First-principles data

We ran DFT (r2SCAN) on tetragonal Ca3Cu2O4Cl2 (I4/mmm, tetragonal) (biaxially strained by +2% in the (100) plane) and found that its volume is 14.8 Å³/atom.

When orthorhombic AgCd2GaS4 (Pmn2_1, orthorhombic) (-3.6% [001] uniaxial strain) is calculated with HSE12s, the calculated smallest direct gap is 2.470 eV. Experimentally, unstrained AgCd2GaS4 (Pmn21) has a band gap of 2.28 eV (single crystal, 297 K, optical absorption edge).

We ran DFT (PBEsol) on SrCaAsN (Cmcm) and found that its energy of formation is -0.81 eV/atom.

We ran DFT (r2SCAN) on tetragonal CdMnSi (P4/nmm, tetragonal) (in the MgMnSi lattice) and found that its mean distance to the nearest neighbour is 2.528 Å and its mean distance from the Cd site to its 9 nearest neighbours is 2.852 Å.

We ran r2SCAN+D3(BJ) on C10H2CuF12O4 (P-1) (at 1 GPa) (remark: without LO-TO splitting) and found that its top optical phonon is 3290 cm-1.

When rhombohedral AlB4Sb3As2 (R3m, rhombohedral) (+2.25% [11-20] uniaxial strain) is calculated with MACE-MPA-0 (machine-learned potential), the volume is 18.3 Å³/atom.

When NiPdIn2 (Pmm2) (+1% biaxial strain in the (001) plane, other dimensions held) is calculated with hybrid DFT (HSE06), the density of states within about 0.4 eV of the Fermi level is 0.294 states/eV per atom, the energy relative to the unstrained cell is 2.819 meV/atom and the mean in-plane stress, positive in tension is 2.681 GPa.

We ran HSE12s on A15 Nb3Sn (Pm-3n, cubic) and found that its volume is 18.4 Å³/atom. In the lab, Nb3Sn (Pm-3n) shows a volume of 18.42 Å³/atom (diffraction).

When tetragonal LuNbO4 (I4_1/amd, tetragonal) is calculated with DFT (r2SCAN), the hole mass (harmonic mean over directions) is 1.485 m_e, the shear modulus (Hill average) is 42.64 GPa, the Young's modulus (Hill average) is 116.5 GPa, the elastic constant C11 is 263.9 GPa and the elastic constant C12 is 72.89 GPa.

When monoclinic C5H4O3 (P2_1/c, monoclinic) (at a pressure of 4 GPa) is calculated with DFT (LDA), the calculated smallest direct gap is 3.275 eV.

We ran PBEsol+D3(BJ) on tetragonal Mg4In3Sn (P4/mmm, tetragonal) and found that its volume is 21.4 Å³/atom.

When tetragonal InGa2BN4 (P-4m2, tetragonal) is calculated with DFT (PBEsol), the volume is 10.7 Å³/atom.

We ran DFT (PBEsol) on Fe2AlB2 MAB phase (+1.2% [100] uniaxial strain) and found that its volume is 8.9 Å³/atom. In experiments on unstrained Fe2AlB2 (Cmmm), the volume is 9.28 Å³/atom (diffraction).

When orthorhombic TaAlGe (Cmcm, orthorhombic) is calculated with PET-OMat-S (machine-learned potential), the lowest optical phonon at the zone centre (negative if imaginary) is 71.27 cm⁻¹.

We ran HSE06+D3 on monoclinic C2MgN2Se2 (P2_1/c, monoclinic) (at a pressure of 4.5 GPa) and found that its calculated band gap is 3.67 eV.

When rhombohedral CdGaAsSe (R3m, rhombohedral) (in the CdGaSbSe lattice) is calculated with DFT (r2SCAN), the shear modulus (Hill average) is 25.11 GPa, the Young's modulus (Hill average) is 59.81 GPa, the elastic constant C11 is 64.18 GPa, the elastic constant C12 is 12.70 GPa, the elastic constant C13 is 13.27 GPa and the elastic constant C33 is 85.61 GPa.

When CuAl6 (I4/mmm) (-0.75% biaxial strain in the (001) plane) is calculated with WC, the density of states within about 0.2 eV of the Fermi level is 0.357 states/eV per atom.

When orthorhombic FePd4Au (Pmmm, orthorhombic) (spiral magnetic structure, 90° turn angle) is calculated with hybrid DFT (HSE06), the net moment is 0.00 μB/atom.

We ran DFT (LDA) on orthorhombic TiNiSi4 (F222, orthorhombic) (in the TiNiGe4 lattice) and found that its density of states within about 0.2 eV of the Fermi level is 0.561 states/eV per atom.

We ran optB86b-vdW on tetragonal SrIr4P3 (P4/mmm, tetragonal) and found that its density of states within about 0.2 eV of the Fermi level is 0.365 states/eV per atom.

We ran hybrid DFT (HSE06) on PbAuF5 (P-1) and found that its energy of formation is -1.66 eV/atom.

When triclinic C50H60N4S2 (P-1, triclinic) (at a pressure of 2 GPa) is calculated with r2SCAN+D4 (remark: doubtful: the cell isn't fully relaxed), the volume is 8.1 Å³/atom. When C50H60N4S2 (P-1) at ambient pressure is measured, the volume is 9.71 Å³/atom (293 K, diffraction).

We ran PET-OMat-S (machine-learned potential) on cubic CoPtAs (F-43m, cubic) and found that its bulk modulus is 167 GPa.

We ran rev-vdW-DF2 on tetragonal Sc5GaN6 (P4/mmm, tetragonal) (remark: doubtful: the gap is so narrow that the bands may be crossed or inverted) and found that its calculated smallest direct gap is 0.100 eV.